orthorhombic Cd1 Mg1 O4 Zn2 (Amm2, no. 38) was studied in MACE-MPA-0 (machine-learned potential), where its atomic volume equals 14.1 A^3/atom. CuPt-ordered In2AsSb was studied in SevenNet-l3i5 (machine-learned potential), where its atomic volume equals 33.1 A^3/atom. Within PET-OMat-S (machine-learned potential), D024 TiPd3 is found to have an atomic volume of 15.1 A^3/atom. Experimentally, TiPd3 (Pm-3m) has a volume of 13.94 Å³/atom (diffraction). Within PBE, Cd2Hg2SSe3 (Pm) is found to have an atomic volume of 29.2 A^3/atom. Within PET-OMat-S+D3(BJ) (machine-learned potential), trigonal Al1 P1 Sb1 Tl1 (P3m1, no. 156) is found to have an atomic volume of 28.3 A^3/atom. Zn2HfGeO6 (R3) was studied in MACE-MPA-0+D3(BJ) (machine-learned potential), where its atomic volume equals 10.7 A^3/atom. alpha-Sr2CrO4 (I4/mmm, no. 139) was studied in PBEsol, where its atomic volume equals 12.6 A^3/atom. As measured, Sr2CrO4 (Pna21) has a volume of 14.80 Å³/atom (diffraction). trigonal C2 Pt1 Rb2 (P-3m1, no. 164) was studied in PET-OMat-S+D3(BJ) (machine-learned potential), where its atomic volume equals 26.0 A^3/atom. In experiments on C2 Pt1 Rb2 (P-3m1), the volume is 26.08 Å³/atom (diffraction). Within PBEsol, orthorhombic Co4 Ge1 Si3 (Amm2, no. 38) is found to have an atomic volume of 11.3 A^3/atom. NiAs-type chromium antimonide was studied in MACE-MPA-0 (machine-learned potential), where its atomic volume equals 21.2 A^3/atom. Measurements on CrSb (P63/mmc) find a volume of 19.88 Å³/atom (diffraction). Within MACE-MPA-0 (machine-learned potential), orthorhombic Ga3 In2 Sb5 (Imm2, no. 44) is found to have an atomic volume of 32.2 A^3/atom. Within PET-MAD-S 1.6 (machine-learned potential), orthorhombic Al1 Ga1 In1 P3 (Imm2, no. 44) is found to have an atomic volume of 22.1 A^3/atom. Within PBE+D3(BJ), Hf3VSe8 (C2/m) (remark: doubtful) is found to have an atomic volume of 22.7 A^3/atom. wurtzite magnesium telluride was studied in r2SCAN, where its atomic volume equals 33.7 A^3/atom. Measurements on it find a volume of 33.00 Å³/atom (diffraction). Within PBEsol, rhombohedral Cd2 F1 N1 (R-3m, no. 166) is found to have an atomic volume of 14.3 A^3/atom. Within MACE-MPA-0+D3(BJ) (machine-learned potential), hexagonal magnesium sulfide (MgS) (P63mc, no. 186) is found to have an atomic volume of 22.4 A^3/atom. In experiments on MgS (Fm-3m), the volume is 17.61 Å³/atom (diffraction). monoclinic C1 Ge5 Si5 Sn1 (Pm, no. 6) was studied in PET-MAD-S 1.6 (machine-learned potential), where its atomic volume equals 20.2 A^3/atom. orthorhombic Ge1 Si1 Sn2 (Imm2, no. 44) was studied in SevenNet-0 (machine-learned potential), where its atomic volume equals 28.8 A^3/atom. Within MACE-MPA-0 (machine-learned potential), monoclinic Cd3 Hf1 Sb4 Sr1 Zn1 (Pm, no. 6) is found to have an atomic volume of 26.8 A^3/atom. Within SevenNet-0 (machine-learned potential), monoclinic niobium diarsenide (NbAs2) (C2/m, no. 12) is found to have an atomic volume of 18.5 A^3/atom. As measured, it has a volume of 18.01 Å³/atom (295 K, diffraction). Within r2SCAN+rVV10, PbTiO3 (Amm2) is found to have an atomic volume of 12.4 A^3/atom. In experiments on PbTiO3 (P4mm), the volume is 12.62 Å³/atom (298 K, diffraction). Within PBEsol, cubic perovskite barium zirconate is found to have an atomic volume of 14.6 A^3/atom. Measurements on BaZrO3 (Pm-3m) find a volume of 14.73 Å³/atom (diffraction). orthorhombic Bi2 O6 Zn1 (Pmn21, no. 31) was studied in MACE-MPA-0+D3(BJ) (machine-learned potential), where its atomic volume equals 13.7 A^3/atom. cubic manganese (Mn) (Fm-3m, no. 225) was studied in PBEsol, where its atomic volume equals 10.4 A^3/atom. In experiments on Mn (I-43m), the volume is 12.20 Å³/atom (diffraction).